Calculated properties

| crystal | symmetry | case | method | remark | result | measured |
|---|---|---|---|---|---|---|
| Ba4Au3 | R-3m | (0001) surface, 9.1 Å film | DFT (r2SCAN) | - | mean nearest-neighbour (NN) spacing 3.393 Å; slab thickness between the outermost nuclei 6.961 Å; minimum distance between any two atoms 3.359 Å | - |
| Ru<sub>2</sub>Co<sub>3</sub>Ni<sub>2</sub>(11-20) slab | R3m | 5.1 Å film | DFT (PBEsol) | - | N(E) within ~0.2 eV of E<sub>F</sub> 1.584 states/eV per atom; degree of spin polarisation around E<sub>F</sub> -28.23 %; largest atomic spin magnetic moment 1.777 μB | - |
| RbNaPtF6 | P312 | neutral Ar interstitial, 27-atom cell | DFT (r2SCAN) | - | max. displacement of host atoms 0.126 Å | - |
| HfTi<sub>2</sub>Ga<sub>2</sub> | P4/mbm | - | DFT (r2SCAN) | - | formation energy -0.48 eV/atom | - |
| In3Al5N8 | Cm | neutral N vacancy (site 5 of 8), 48-atom cell, from the pure elements | optPBE-vdW | doubtful: it includes the strain energy of another functional's geometry | E<sub>form</sub> 1.94 eV | - |
| BPSe<sub>4</sub>(100) slab | I-4 | 8.4 Å film | DFT (r2SCAN) | - | CBM depth below vacuum 5.34 eV | - |
| quadruple perovskite SrFe<sub>4</sub>Cu<sub>3</sub>O<sub>12</sub> | Im-3 | neutral vacant Fe site, 40-atom cell | DFT (PBEsol) | - | N(E) within ~0.4 eV of E<sub>F</sub> 0.438 states/eV per atom; degree of spin polarisation around E<sub>F</sub> -16.32 %; total spin moment m<sub>s</sub> of the cell 15.37 μB; largest atomic spin magnetic moment 1.845 μB | - |
| stannite Cu<sub>2</sub>HgSiTe<sub>4</sub> | I-42m | Sb dopant on a Te site, 1 in 16 | DFT (PBEsol) | - | substitution energy 0.65 eV | - |
| ZrPtGe | Pnma | (001) surface, 3.8 Å film | HSEsol | - | calculated bandgap 0.00 eV | - |
| SrBe<sub>2</sub>PAs(100) slab | I4mm | 7.4 Å film | DFT (r2SCAN) | doubtful: the cells may differ in a second way, such as a distortion that only some of them made, so their differences needn't come from the stated change | calculated bandgap 1.04 eV | - |
| Ga<sub>2</sub>GeS(110) slab | I-42d | 11.9 Å film | OFR2 | - | CBM depth below vacuum 3.90 eV | - |
| post-perovskite magnesium metagermanate | Cmcm | Pt dopant on a Ge site, 1 in 6 | hybrid DFT (HSE06) | - | calculated maximum bandgap in the neighbourhood of the Fermi energy 4.350 eV; calculated energy gap between occupied and unoccupied states 4.350 eV | undoped MgGeO3 (Pbca): optical gap = 5.68 eV (polycrystal, 295 K, diffuse reflectance) |